Calculated properties

We ran r2SCAN meta-GGA on Al₃BO₆ (Pmn2₁) and found that its formation energy from the elements is -3.08 eV per atom.
We ran r2SCAN meta-GGA on PdCuZn2 (P4/mmm) and found that its formation energy from the elements is -0.34 eV per atom.
We ran r2SCAN meta-GGA on CaTaSbO₆ (P312) and found that its formation energy from the elements is -2.62 eV per atom.
We ran r2SCAN+rVV10 on MgPo (F4̄3m) and found that its formation energy from the elements is -0.73 eV per atom.
When Lu₂Te₃ (R3̄) is calculated with r2SCAN+rVV10, the formation energy from the elements is -1.54 eV per atom.
When Ba2Si (Pnma) is calculated with r2SCAN+rVV10, the formation energy from the elements is -0.47 eV per atom. When it is measured, the formation enthalpy is -107 kJ/mol (powder, Knudsen effusion vapour pressures).
When Sr₃WN₄ (Pbca) is calculated with r2SCAN meta-GGA, the formation energy from the elements is -1.18 eV per atom.
We ran r2SCAN meta-GGA on InAlO₃ (P6₃/mmc) and found that its formation energy from the elements is -2.55 eV per atom.
When KLaSnH (Cmcm) is calculated with r2SCAN meta-GGA, the formation energy from the elements is -0.52 eV per atom.
When Rh2Cu (Pmmn) is calculated with DFT (PBEsol), the formation energy from the elements is 0.04 eV per atom.
When BaCu5S4 (Imm2) is calculated with r2SCAN meta-GGA, the formation energy from the elements is -0.66 eV per atom.
We ran r2SCAN meta-GGA on Ba₃AuH₅ (P4/mmm) and found that its formation energy from the elements is -0.55 eV per atom.
We ran r2SCAN meta-GGA on LuTa7Rh2 (P4/mmm) and found that its formation energy from the elements is -0.31 eV per atom.
When Th2Ru2Al (C2/c) is calculated with BEEF-vdW, the formation energy from the elements is -0.58 eV per atom.
We ran r2SCAN meta-GGA on wurtz-kesterite Cu₂ZnGeO₄ and found that its formation energy from the elements is -1.16 eV per atom.
We ran r2SCAN+rVV10 on Cu₄TiS₄ (P4̄3m) and found that its formation energy from the elements is -0.71 eV per atom.
We ran r2SCAN meta-GGA on Cs₂ZnO₂ (Ibam) and found that its formation energy from the elements is -1.40 eV per atom.
We ran r2SCAN meta-GGA on K₃ZnAlO₄ (I222) and found that its formation energy from the elements is -2.02 eV per atom.
When SrNbN₂ (R3̄m) is calculated with r2SCAN meta-GGA, the formation energy from the elements is -1.15 eV per atom.
We ran BEEF-vdW on Li₂MgO₂ (P3̄m1) and found that its formation energy from the elements is -2.21 eV per atom.
We ran r2SCAN meta-GGA on CaZnAl₂ (Cmcm) and found that its formation energy from the elements is -0.28 eV per atom.
When Po (Pm3̄m) is calculated with r2SCAN+rVV10, the formation energy from the elements is 0.00 eV per atom.
When Ca₃IrC (Immm) is calculated with r2SCAN+rVV10, the formation energy from the elements is -0.22 eV per atom.
When MgCd₄Cl₁₀ (R3̄m) is calculated with r2SCAN+rVV10, the formation energy from the elements is -1.58 eV per atom.
When Th3O4NF (P3m1) is calculated with HSE06 hybrid DFT, the formation energy from the elements is -3.66 eV per atom.
We ran r2SCAN meta-GGA on Ba₂PdBi (Fm3̄m) and found that its formation energy from the elements is -0.73 eV per atom.
When 2H-BaNiO₃ is calculated with r2SCAN meta-GGA, the formation energy from the elements is -1.96 eV per atom.
We ran r2SCAN meta-GGA on ErOsSi (P6̄2m) and found that its formation energy from the elements is -0.75 eV per atom.
When Ba₃AlN₃ (P6₃/m) is calculated with r2SCAN meta-GGA, the formation energy from the elements is -0.87 eV per atom.
We ran r2SCAN meta-GGA on chalcopyrite MgSiP₂ and found that its formation energy from the elements is -0.53 eV per atom.
We ran r2SCAN meta-GGA on Ba3CaNd8Pd4O20 (Aea2) (no spin) and found that its formation energy from the elements is -2.85 eV per atom.
When RuSi₃₇ (R3) is calculated with r2SCAN meta-GGA, the formation energy from the elements is 0.03 eV per atom.